Simulation summary

DFT (r2SCAN) gives rhombohedral nickel subselenide a root-mean-square Fermi speed ⟨v_F²⟩^(1/2) of 3.71 10⁵ m/s, a plasma frequency along the a axis of 3.27 eV, a b-axis plasma energy ħω_p of 3.27 eV and a Drude plasma frequency for E ∥ c of 3.28 eV. DFT (r2SCAN) gives V3Rh5 [Amm2] a density ρ of 10.27 g cm⁻³, a formation energy with respect to competing phases of 19 meV atom⁻¹, a cohesive energy E_c of 5.55 eV per atom and a total density of states (TDOS) at E_F of 0.60 per eV per atom. hybrid DFT (HSE06) predicts that kesterite Cu2BeSnS4 has an E_form of -0.63 eV per atom. DFT (r2SCAN) gives the (111) face of niobium iron antimonide half-Heusler (without spin polarization) (remark: may be polar) a surface energy of 2.06 J/m^2. r2SCAN+U gives LiMnAsO4 (lithium manganese arsenate) [Pnma] an E_form of -1.95 eV per atom. DFT (r2SCAN) predicts that the (101) surface of Nb7Mo2 [Immm] has a work function of 3.70 eV. DFT (r2SCAN) gives ScVO [P4/nmm] a density ρ of 5.14 g cm⁻³, a formation energy with respect to competing phases of -4 meV atom⁻¹, a cohesive energy E_c of 5.98 eV per atom and a total density of states (TDOS) at E_F of 0.37 per eV per atom. r2SCAN+rVV10 gives Bi5Se5S2 [C2/m] an E_form of -0.37 eV per atom. Boltzmann equation in r2SCAN+rVV10, with Hg's mass set to 112.4 predicts that HgBeTe2 [I-42d] (temperature: 300, mass of: Hg, mass: 112.4) has a relative coherence contribution to the lattice thermal conductivity at 300 K (BTE, r2SCAN, one element's mass changed) of 4.18 %, a 4-phonon to total scattering rate ratio τ_4ph⁻¹/τ_tot⁻¹ for heat-carrying modes with one element's mass rescaled (phonon BTE, r2SCAN, 300 K) of 24.4 %, a κ-weighted median phonon MFP at 300 K with mass substitution on one element (Boltzmann transport, r2SCAN meta-GGA) of 75.1 nm, a κ_L along a at 300 K (BTE, r2SCAN, one element's mass modified) of 2.60 W/(m K), a r2SCAN lattice thermal conductivity κ_lat in the b direction at 300 K from the Boltzmann transport equation with one element's mass altered of 2.60 W/(m K) and a κ_L along c at 300 K (r2SCAN BTE, mass of one atomic species changed) of 2.20 W/(m K). DFT (r2SCAN) predicts that the (111) face of Ca2Pd2Bi [Fdd2] has a surface energy of 0.75 J/m^2. r2SCAN+rVV10 predicts that ordered MgTe0.75Se0.25 [P-43m] has a shear modulus G of 14 GPa and a Young modulus of 38 GPa. hybrid DFT (HSE06) gives tetragonal ZrOS [P4/nmm] (temperature: 300) a largest principal value of the lattice thermal conductivity tensor at 300 K (HSE06, phonon BTE) of 20.15 W/(m K), an average lattice thermal conductivity without isotope scattering at 300 K from the Boltzmann transport equation using HSE06 of 17.66 W/(m K), a four-phonon scattering rate normalized to the total rate for heat-carrying phonons at 300 K (BTE at the HSE06 level) of 3.3 %, a Λ_50 at 300 K (phonon BTE, HSE06) of 18.9 nm, an a-axis lattice thermal conductivity at 300 K (BTE, HSE06) of 20.15 W/(m K) and a bb component of the lattice thermal conductivity tensor at 300 K (BTE with HSE06 force constants) of 20.15 W/(m K). Boltzmann equation in r2SCAN gives Nd2PbO [I-42d] (temperature: 300, grain: 20) (remark: without scattering by electrons) an isotropic average of the lattice thermal conductivity tensor at 300 K (Boltzmann transport, r2SCAN meta-GGA) of 0.81 W/(m K), a minimum over directions of the lattice thermal conductivity κ_l at 300 K from r2SCAN Boltzmann transport of 0.64 W/(m K), a lattice thermal conductivity anisotropy ratio κ_max/κ_min at 300 K (BTE, r2SCAN) of 1.40 and an average lattice thermal conductivity at 300 K for a grain size of 20 nm (r2SCAN) of 0.587 W/(m K). AMSET without the carriers' screening of phonons (r2SCAN's bands fitted to HSE06's, with spin-orbit coupling) predicts that LuZn3N3 [P63/mmc] has a POP share of the total hole scattering rate at 600 K (pure crystal) of 97 %, a best-to-worst-axis S²σ ratio at 600 K from AMSET, at the hole concentration that maximises the best-axis S²σ of 21.6, a p-type PF_max (AMSET, best axis, 600 K) of 10.5 μW/(cm K²), a p-type conductivity at p = 10¹⁹ cm⁻³ and 600 K (AMSET) of 15 S/cm and a μ_p from AMSET at 600 K and 10¹⁹ holes/cm³ of 10 cm²/(V s). r2SCAN+rVV10 predicts that the (01-12) face of BiScS3 [R3c] has a surface energy of 0.53 J/m^2. linear response in r2SCAN predicts that Zr4CN3 [R-3m] has a λ of 0.67. linear response in r2SCAN gives ordered YMg1.5Zn1.5 [R3m] a λ of 0.30. phonons at Γ and the response to a field (r2SCAN+rVV10) predicts that InTeS [P21/c] has an effective polar optical phonon energy of 12 meV. Boltzmann equation in PET-MAD, on a structure that the potential relaxed and DFT didn't predicts that MgRh2O4 [Fd-3m] (temperature: 300) has a relative coherence contribution to the lattice thermal conductivity at 300 K (BTE, machine-learned potential) of 1.02 %, a four-phonon scattering fraction for heat-carrying phonons at 300 K (BTE, MLIP) of 2.7 %, a phonon mean free path at 50% cumulative lattice thermal conductivity at 300 K (BTE, machine-learning potential) of 178.6 nm, a lattice contribution to the a-axis thermal conductivity at 300 K (MLFF + BTE) of 52.58 W/(m K), a lattice thermal conductivity κ_b at 300 K from BTE calculations with an ML potential of 52.58 W/(m K) and a MLIP-based BTE lattice thermal conductivity along c at 300 K of 52.58 W/(m K). DFT (r2SCAN) gives monoclinic lanthanum(III) phosphate an average volume per atom of 12.9 Å³/atom. As measured, it has a volume of 12.66 Å³/atom (diffraction). DFT (r2SCAN) gives Nd2ZnSi3 [Imm2] (remark: 4f moments left out) a net magnetization of 0.00 μ_B/atom. DFT (r2SCAN) predicts that ScPtAl [Pnma] has an average volume per atom of 17.4 Å³/atom. DFT (r2SCAN) gives the (100) surface of MgCdSn2P4 [I-4] a surface energy of 0.77 J/m^2. DFT (r2SCAN) gives the (110) face of Pd2InAs [P21/c] a surface energy of 0.95 J/m^2. HSE06, on the structure from r2SCAN, of the electrons alone, at long wavelengths gives Ca2Hf7O16 [R-3] a birefringence Δn calculated with HSE06 of 0.017 and a refractive index n (HSE06) of 1.996. hybrid DFT (HSE06) predicts that Li4V3OF11 [P1] (temperature: 300) has a four-phonon scattering rate normalized to the total rate for heat-carrying phonons at 300 K (BTE at the HSE06 level) of 14.7 % and a Λ_50 at 300 K (phonon BTE, HSE06) of 9.3 nm. TASK gives Ca4GeN4 [P-1] a calculated E_g,dir^TASK − E_g,fund^TASK of 0.01 eV. DFT (r2SCAN) gives CrSBr (chromium thiobromide) [F-43m] a frequency of the highest optical mode at q = 0 neglecting LO–TO splitting of 352 cm-1, a fraction of the total IR intensity in the strongest line of 52 %, an integrated molar absorption coefficient of the strongest IR line of 268 km/mol per formula unit, a summed intensity of all IR-active modes per unit volume of 7.55 km/mol per Å³ and a ν (strongest IR line) of 324 cm-1. In the lab, CrSBr (orthorhombic layered, Pmmn) shows a highest zone-centre phonon of 367.5 cm⁻¹ (single crystal, Raman scattering). G0W0 with spin-orbit coupling predicts that Ca2CdSe3 [Cc] has a calculated E_gap of 3.74 eV. r2SCAN+rVV10 gives InSCl [P21/c] an E_form of -1.08 eV per atom. DFT (r2SCAN) gives the (11-20) face of hexagonal ErGaO3 (remark: 4f levels left out) a VBM depth below vacuum of 6.24 eV. DFT (r2SCAN) gives Al2SiTe [I-42d] a density ρ of 3.30 g cm⁻³, a formation energy with respect to competing phases of 36 meV atom⁻¹ and a cohesive energy E_c of 3.73 eV per atom.